According to DFT (LDA), titanium orthosilicate (TiSiO4) (F-43m) (remark: doubtful) has a hole mass (harmonic mean over directions) of 1.627 m_e.
At the DFT-r2SCAN level, KLaZr2O6 (Pmm2) (remark: doubtful) shows a hole mass (harmonic mean over directions) of 2.081 m_e.
According to DFT-PBEsol, wurtzite magnesium selenide (strained +3.6% in shear between [0001] and [11-20]) has a hole mass (harmonic mean over directions) of 0.524 m_e, an energy relative to the unstrained cell of 1.449 meV/atom and a shear stress of 0.494 GPa.
According to DFT-PBEsol, CsCl-type rubidium chloride (-1% (110) biaxial strain) (remark: doubtful) has a hole mass (harmonic mean over directions) of 1.348 m_e.
When unstrained CrPS4 (C2/m) is measured, the ordered moment is 2.8 μB (for Cr, 3 K, neutron powder diffraction). According to rev-vdW-DF2, chromium thiophosphate (CrPS4) (C2/m) (-2.25% (001) biaxial strain) has a hole mass (harmonic mean over directions) of 1.078 m_e, a largest spin moment on one atom of 2.744 μB, an energy relative to the unstrained cell of 8.295 meV/atom and a mean in-plane stress, positive in tension of -2.929 GPa.
At the DFT-PBE level, Zn2HgCdS4 (P3m1) (at a pressure of 8 GPa) shows a hole mass (harmonic mean over directions) of 0.361 m_e.
At the DFT (LDA) level, Li5SbO5 (C2/m) shows a hole mass (harmonic mean over directions) of 1.429 m_e.
At the DFT-PBEsol level, AlIn3Sc2N6 (Pmm2) (at a pressure of 4 GPa) shows a hole mass (harmonic mean over directions) of 0.472 m_e.
At the DFT-r2SCAN level, CSiO4 (P-6m2) (remark: doubtful) shows a hole mass (harmonic mean over directions) of 1.897 m_e.
According to vdW-DF-C09, GaB3N2P2 (R3m) has a hole mass (harmonic mean over directions) of 0.408 m_e.
At the TASK level, CdSrAsBr (Pmm2) shows a hole mass (harmonic mean over directions) of 0.763 m_e.
According to TPSS, InBN2 (R3m) has a hole mass (harmonic mean over directions) of 0.269 m_e.
At the PBE+U level, Ti2ZrPb3O9 (Pm) (+1.6% (010) biaxial strain) (remark: doubtful) shows a hole mass (harmonic mean over directions) of 0.640 m_e.
At the r2SCAN+rVV10 level, orthorhombic silicon disulfide shows a hole mass (harmonic mean over directions) of 1.529 m_e.
According to DFT-PBEsol, zirconium germanate (ZrGeO4) (P2/c) (remark: doubtful) has a hole mass (harmonic mean over directions) of 2.540 m_e.
According to DFT (LDA), ZnCd2SeTe2 (Imm2) (strained +2.25% in shear between [010] and [001]) has a hole mass (harmonic mean over directions) of 0.133 m_e, an energy relative to the unstrained cell of 1.090 meV/atom and a shear stress of 0.538 GPa.